Cl1 I2 Zr1 [Ama2, orthorhombic], Ta_Zr, 1 in 8; HSE12 (remark: doubtful); electronic density of states near the Fermi level (within about 0.4 eV): 0.169 states/eV per atom
Ba1 Ga4 Ir2 Pd1 [R-3m, rhombohedral], Vac_Ga⁰ (10-fold site), 32-atom cell; LDA; electronic density of states near the Fermi level (within about 0.4 eV): 0.414 states/eV per atom
anti-CdI2-type tantalum hemicarbide, Ge_Ta, 1 in 18; LDA; electronic density of states near the Fermi level (within about 0.4 eV): 0.288 states/eV per atom
ordered TiRu2Sn0.25Ge0.75 [Pm-3m, cubic]; r2SCAN; D_calc: 9.770 g/cm³; avg. NN distance rNN: 2.622 angstrom; unit cell dimension a: 6.102 angstrom; average bond length from Ge to its 8 closest atoms: 2.629 angstrom; average bond length from Sn to its 8 closest atoms: 2.683 angstrom
Co1 Ta2 [I4/mcm, tetragonal]; optB86b-vdW; electronic density of states near the Fermi level (within about 0.4 eV): 0.923 states/eV per atom
Ba1 Fe1 Ni1 P2 [Imm2, orthorhombic], Cs_Ba, 1 in 6; PET-OMat-S (machine-learned potential); ΔE_sub: 1.71 eV
MgScGa [P63/mmc], neutral Ga vacancy, 36-atom cell, from the pure elements; PET-OMat-S (machine-learned potential); E_form: 1.97 eV
Hf1 Se6 Sn1 Ta1 [Cm, monoclinic], 2D sheet, 2 layers; r²SCAN+D3(BJ); calculated band gap Eg: 0.00 eV
As1 Cr1 S4 [C2/m, monoclinic]; rVV10; bulk modulus B: 35 GPa
Ag2 Cl6 Hf1 [P-31m, trigonal], 2D sheet, 3 layers; HSE06+D3 (remark: doubtful: the cell may not be fully relaxed); ionization potential: 7.95 eV
calcium nitride (Ca3N2) [C2/m, monoclinic], (100) surface plane, 4.9 Å film; r²SCAN+rVV10; calculated Eg^dir: 0.575 eV; vs expt.: bulk Ca3N2 (α, anti-bixbyite, Ia-3): band gap 1.55 eV
C1 Mn2 Sc2 Si2 (100) [I4/mmm, tetragonal], 9.4 Å film; r²SCAN+rVV10 (remark: doubtful: it includes the strain energy of another functional's geometry); surface energy: 1.86 J/m2
Mo3Rh [Pm-3n]; PBEsol; bulk modulus B: 286 GPa
Cs1 O4 Os1 Rb2 [I-4m2, tetragonal], Ir_Os, 1 in 4; MACE-MPA-0 (machine-learned potential); ΔE_sub: 0.84 eV
B1 La1 S3 [P2_1/m, monoclinic]; PBEsol; cell volume per atom: 20.9 Å³ per atom
Ba2 Br2 C1 N2 [C2/m, monoclinic], Se_Br, 1 in 8; r2SCAN; calculated maximum bandgap in the neighbourhood of the Fermi energy: 3.776 eV; calculated electronic gap between occupied and empty levels: 0.381 eV
Cd2 Hg1 S1 Se2 (010) [Cmc2_1, orthorhombic], 11.0 Å film; PBEsol; ionization potential: 5.63 eV
Ni2 Si4 Ti3 [C2/m, monoclinic]; PBEsol; calculated band gap Eg: 0.00 eV
Ca1 Ir2 Ti2 [I4/mmm, tetragonal], Ca_Ti⁰, 25-atom cell; r²SCAN+SOC; electronic density of states near the Fermi level (within about 0.4 eV): 0.628 states/eV per atom
Al2 Au2 Cu3 (001) [C2/m, monoclinic], 6.3 Å film; r2SCAN; electronic density of states near the Fermi level (within about 0.2 eV): 0.421 states/eV per atom
Hf6 In2 Pt1 [P-62m, hexagonal], Pt_In⁰, 27-atom cell, from the pure elements; r²SCAN+D3(BJ); E_form: -1.02 eV
As1 S5 Sc6 (010) [C2/m, monoclinic], 5.5 Å film; HSE06; calculated band gap Eg: 0.00 eV
Pd4 Pt5 Ru1 [P4/mmm, tetragonal]; PET-OMAD-S (machine-learned potential); bulk modulus B: 244 GPa
InSb [P3m1], Au substituting for In, 1 in 18; PBEsol (remark: doubtful); ΔE_sub: 0.83 eV
La9In3O2 [P-3m1], neutral La vacancy (13-fold site), 28-atom cell; r2SCAN; electronic density of states near the Fermi level (within about 0.4 eV): 0.871 states/eV per atom
Al16 Rh7 Ti6 [Fm-3m, cubic], Au_Rh (site 1 of 2), 1 in 7; PET-OMat-S (machine-learned potential); ΔE_sub: 0.92 eV
In2 La1 Rh1 [Cmcm, orthorhombic]; r2SCAN; unit cell dimension a: 4.572 angstrom; unit cell dimension b: 10.13 angstrom; unit cell dimension c: 8.022 angstrom; D_calc: 8.426 g/cm³; avg. NN distance rNN: 2.736 angstrom; separation of the closest pair of atoms: 2.639 angstrom; vs expt.: a = 4.482 Å (polycrystal, X-ray diffraction, on the paper's own axes)
ordered Sr0.5Ca0.5BiO3 [R3, rhombohedral]; MACE-MPA-0 (machine-learned potential) (remark: doubtful: the cell and its end members may not have kept one structure); mixing enthalpy with respect to R-3 SrBiO3 and R-3 CaBiO3: -9.196 meV/atom
Ga2 La1 Sc2 [I4/mmm, tetragonal]; PET-OMAD-S (machine-learned potential); cell volume per atom: 23.5 Å³ per atom
tellurium (Te) [Pm-3m, cubic], (311) surface plane, 9.5 Å film; PET-MAD-S 1.6 (machine-learned potential); surface energy: 0.24 J/m2
Ge1 O6 Pd2 [C2/m, monoclinic], 2D sheet, 2 layers; PBEsol; ionization potential: 7.85 eV
N2 S1 Sb1 Ti4 [P-6m2, hexagonal], C_i⁰, 32-atom cell; PBEsol; electronic density of states near the Fermi level (within about 0.4 eV): 0.469 states/eV per atom